crystal	symmetry	case	functional	remark	result	experiment
Ta2O5	Cmmm	-3% uniaxial strain along [100]	HSE06@PBE	-	calculated bandgap energy 4.05 eV	unstrained Ta2O5 (Amm2): band gap 4.0 eV (powder, diffuse reflectance)
InScS3	-	freestanding sheet, cell parameters taken from BiScS3	DFT (PBEsol)	-	E_vac − E_VBM 6.90 eV	-
HfSnS2Te2	-	sheet, -3% uniaxial strain in its plane, at right angles to a shortest lattice vector	RPBE	-	DOS within ~0.2 eV of E_F 0.266 states/eV per atom	-
FePt4Co3	P-4m2	-	MACE-MPA-0 (machine-learned potential)	-	cell volume per atom 13.7 Å3/atom	-
Gd2CuO4	I4/mmm	cell parameters taken from Pr2CuO4	DFT (PBEsol)	-	highest spin moment of any atom 6.774 μB	-
HfPbSe2Te2	-	sheet	HSEsol	-	calculated bandgap energy 0.00 eV	-
TaHfC2	P-6m2	-	PET-OMat-S (machine-learned potential)	-	lowest optical-branch frequency at the BZ center (negative for an imaginary mode) 160.1 1/cm	-
LiAsSe2	R-3m	-	DFT (PBEsol)	without LO-TO splitting	maximum zone-center phonon frequency (no LO-TO splitting) 278 1/cm	-
TaNb3P4	C2	ε_[100] = -1%, uniaxial	rev-vdW-DF2	-	total energy per atom referenced to zero strain 1.877 meV per atom; uniaxial stress (+ tensile, − compressive) -3.817 GPa	-
NiPb3P4	I-42m	-1% biaxial strain in the (100) plane	DFT (PBE)	-	c lattice constant 11.79 angstrom; calculated density 6.439 g/cm^3; average nearest-neighbor distance 2.381 angstrom; shortest Pb–neighbor distance in the first coordination shell 2.703 angstrom; maximum first-shell Pb–neighbour separation r_max 2.734 angstrom; out-of-plane strain ε_⊥ for the (100) orientation 1.197 %	-
K4AsI	I4/mmm	-	DFT-LDA	-	formation enthalpy -0.77 eV atom⁻¹	-
ScTaO4	P-4m2	cell parameters taken from YTaO4	DFT (PBE)	doubtful	conduction-band effective mass 0.70 m₀	-